First-principles data

DFT (r2SCAN) run on MgZn6S6Se (R3m), -2% biaxial strain in the (0001) plane finished: orientationally averaged effective hole mass (harmonic average) = 0.457 m₀, ΔE vs. the undeformed cell = 8.110 meV atom⁻¹, avg. in-plane stress (+ = tension) = -3.160 GPa
AM05 run on tetragonal triniobium aluminide (P4/mmm), +4.5% shear deformation between [110] and [001] (remark: doubtful) finished: ⟨vF⟩ = 3.428 10⁵ m/s
hybrid DFT (HSE06) run on cubic Al₂RuTi (F4̄3m), (111) plane strained biaxially by +2.25% finished: unit cell dimension a = 6.160 angstrom, ρ = 5.770 g/cc, average nearest-neighbour interatomic distance = 2.596 angstrom, minimum distance from Ti to its nearest neighbors = 2.581 angstrom, maximum first-shell Ti–neighbour separation r_max = 2.696 angstrom, strain along the (111) plane normal = -1.091 %
r²SCAN+D3(BJ) run on orthorhombic SNF₃ (Pnma), pressure: 6 GPa finished: electron effective mass m* = 0.74 m₀
DFT-PBEsol run on monoclinic Cu₅Co (P2/m) finished: ρ = 9.360 g/cc, average nearest-neighbour interatomic distance = 2.471 angstrom, unit cell dimension a = 4.378 angstrom, b-axis length = 2.471 angstrom, unit-cell parameter c = 6.176 angstrom, ∠(a, c) of the conventional cell = 90.37 degrees
SevenNet-0 (machine-learned potential) run on orthorhombic GaInCuTe₄ (P222) (remark: doubtful: it relaxed to a cell whose proportions differ from the given one's by over 8%) finished: formation enthalpy = -0.30 eV atom⁻¹
HSE06+D3(BJ) run on C12H8AgN5O3 (C2), at 3 GPa finished: computed band gap Eg = 3.03 eV
MS-B86bl run on trigonal NbHfS₃Te (P3m1), +1.5% axial strain along [11̄00] at fixed cross-section finished: N(E) within ~0.2 eV of EF = 0.523 states/eV per atom
DFT-PBEsol run on NbPtAg3Pd (C2/m) finished: formation enthalpy = -0.08 eV atom⁻¹
hybrid DFT (HSE06) run on tetragonal NiRb₂Br₅ (I4mm) (remark: doubtful: it includes the strain energy of another functional's geometry) finished: formation enthalpy = -1.28 eV atom⁻¹
SevenNet-0 (machine-learned potential) run on monoclinic BiAlAg₂O₄ (P2/m) finished: cell volume per atom = 14.7 A^3/atom
DFT-PBEsol run on tetragonal copper aluminum disulfide (P4₂/m) finished: cell volume per atom = 22.4 A^3/atom [measured: CuAlS2 (I-42d): volume 18.38 Å³/atom (diffraction)]
DFT-PBEsol run on tetragonal GaW (I4₁/amd) finished: cell volume per atom = 15.2 A^3/atom
hybrid DFT (HSE06) run on rhombohedral PbGa₃Co₄ (R3̄m) finished: formation enthalpy = 0.26 eV atom⁻¹
HSE06+D3(BJ) run on monoclinic Sn₂H₂Cl₄ (P2₁/c) (remark: doubtful: it includes the strain energy of another functional's geometry) finished: formation enthalpy = -0.63 eV atom⁻¹
MACE-MPA-0 (machine-learned potential) run on tetragonal Al₅Co₄Hf (P4/mmm) finished: cell volume per atom = 12.8 A^3/atom
DFT (r2SCAN) run on La3ScSb5 (P63/mcm) (remark: doubtful: it includes the strain energy of another functional's geometry) finished: formation enthalpy = -1.25 eV atom⁻¹
DFT (r2SCAN) run on tetragonal CuCo₄Mo (I422) finished: N(E) within ~0.2 eV of EF = 1.034 states/eV per atom, degree of spin polarisation around EF = -55.34 %, highest spin magnetic moment among all atomic sites = 1.574 μB
DFT (r2SCAN) run on tetragonal Ru₃WCu₂Ti₂ (P4mm), with the lattice vectors of Ta₂Ti₂WRu₃ finished: average nearest-neighbour interatomic distance = 2.632 angstrom, average distance from the Cu site to its first coordination shell = 2.803 angstrom
DFT-PBEsol run on cubic Co₂Mg (Fd3̄m) finished: N(E) within ~0.2 eV of EF = 1.121 states/eV per atom, degree of spin polarisation around EF = -68.08 %, G_Hill = 63.55 GPa, E_VRH = 165.3 GPa, elastic constant C11 = 204.1 GPa, elastic constant C12 = 105.0 GPa
DFT-PBEsol run on beta-lithium orthotantalate (C2/c) finished: computed band gap Eg = 4.51 eV [measured: smallest direct gap 4.85 eV (diffuse reflectance)]
DFT (LDA) run on monoclinic Sn₂WS₆ (C2/m) finished: computed band gap Eg = 0.00 eV
rMS-RPBEl run on tetragonal IrV₂ (I4/mmm) finished: formation enthalpy = -0.41 eV atom⁻¹
r²SCAN+SOC run on NaUO4 (R-3m), +1.2% biaxial strain in the (0001) plane finished: N(E) within ~0.2 eV of EF = 0.252 states/eV per atom, ΔE vs. the undeformed cell = 3.690 meV atom⁻¹, avg. in-plane stress (+ = tension) = 3.591 GPa